Simulation summary

According to r2SCAN meta-GGA, rhombohedral Ni2CuAl5 (R3m) has a N(E) within ~0.2 eV of E_F of 0.393 states/eV per atom.

At the r2SCAN meta-GGA level, a neutral interstitial H atom (H_{i}) in rhombohedral CsAcSSe (R3m) (28 atoms/cell) (remark: doubtful) shows a net μ_spin per cell of 1 μ_B.

According to r2SCAN meta-GGA, body-centered tetragonal indium has a volume per atom of 26.3 A^3/atom. Experiment gives In (I4/mmm) a volume of 26.14 Å³/atom (diffraction).

At the optB88-vdW level, orthorhombic La3Ni3Ge2(010) (Cmcm) (10.3-Å-thick slab) (remark: doubtful: it includes the strain energy of another functional's geometry) shows a γ_surf of 1.17 J/m2.

According to HSE12s, a neutral Rh-on-Co antisite defect (Rh_{Co}) in cubic RhCoAl2 (Fm-3m) (32 atoms/cell) (remark: doubtful) has a N(E) within ~0.4 eV of E_F of 0.235 states/eV per atom.

At the HSE06 hybrid DFT level, rhombohedral ordered Cd0.2Hg0.2Zn0.6Te(11-20) (R3m) (8.8-Å-thick slab) shows a theoretical band gap of 2.10 eV.

At the HSE06 hybrid DFT level, the (010) surface of Ca2Zn3Al (Cm) (6.7 Å film) shows a theoretical band gap of 0.00 eV.

According to r2SCAN+SOC, Ca substituting for Y in YZnGa2 (P4/mmm) (1 in 8) (remark: doubtful: it includes the strain energy of another functional's geometry) has a substitution energy E_sub of 1.16 eV.

According to GGA-PBEsol, triclinic Ti5Mo(110) (P-1) (5.3-Å-thick slab) has a theoretical band gap of 0.00 eV.

At the GGA-PBEsol level, tetragonal CaSnS2 (P4/nmm) shows a volume per atom of 23.2 A^3/atom.

According to r2SCAN meta-GGA, tetragonal Sc2HfIr3(110) (P4/mmm) (8.8-Å-thick slab) has a mean distance to the closest neighbouring atom of 2.718 Å, a film thickness measured between the outermost atomic centers of 6.957 Å and a minimum interatomic distance of 2.628 Å.

At the HSE06 hybrid DFT level, a neutral Pt-on-Si antisite defect (Pt_{Si}) (next to 4 Mo and 2 Pt) in orthorhombic MoPt2Si3 (Pmc21) (24 atoms/cell) shows a N(E) within ~0.4 eV of E_F of 0.275 states/eV per atom.